Calculated properties

- Mo₃Te₃Tl (P6₃/m, #176), uniaxially strained by -0.8% along [0001]: PET-MAD-S 1.6 (machine-learned potential) V/N 26.9 Å3/atom; vs experiment: unstrained Mo3Te3Tl (P63/m): volume = 25.20 Å³/atom (diffraction)
- MgO₄Zn₃ (I4̄2m, #121): DFT-PBE V/N 12.3 Å3/atom
- GeSi₃ (P4̄m2, #115): RPBE V/N 21.7 Å3/atom
- 4H-carborundum, uniaxially strained by +2.4% along [11̄00]: DFT-PBE V/N 10.7 Å3/atom; vs experiment: unstrained SiC (R3m): volume = 10.36 Å³/atom (diffraction)
- Cs₂CuF₆Sb (P4/mmm, #123), external pressure of 2.5 GPa: PBE+D3(BJ) V/N 18.2 Å3/atom
- HfNiSi (Pnma, #62): DFT-PBE V/N 14.6 Å3/atom
- O₄SiSn (P2₁, #4), external pressure of 6 GPa: DFT-PBE V/N 12.1 Å3/atom
- SrFePt (Imma), -1.2% uniaxial strain along [100]: DFT-PBEsol V/N 18.5 Å3/atom
- Ag₂AuSn (Pm, #6): MACE-MPA-0 (machine-learned potential) V/N 19.5 Å3/atom
- GeO₈Si₂Zr (P3, #143), external pressure of 8 GPa: DFT-PBE V/N 16.0 Å3/atom
- bromellite (beryllium monoxide): DFT-PBE V/N 7.0 Å3/atom; vs experiment: volume = 6.90 Å³/atom (diffraction)
- HfSi₂Ti (P2₁/m, #11): DFT-r2SCAN V/N 15.9 Å3/atom
- PbSi3 (R3m): DFT-PBE V/N 25.4 Å3/atom
- MoSeTe₃W (P3m1, #156), external pressure of 1 GPa: rev-vdW-DF2 V/N 23.5 Å3/atom
- NiAs-type CuSn (P6₃/mmc, #194): DFT-PBE V/N 19.4 Å3/atom; vs experiment: volume = 19.33 Å³/atom (diffraction)
- N₃Nb₂Ta (Immm, #71), external pressure of 2 GPa: DFT-r2SCAN V/N 10.7 Å3/atom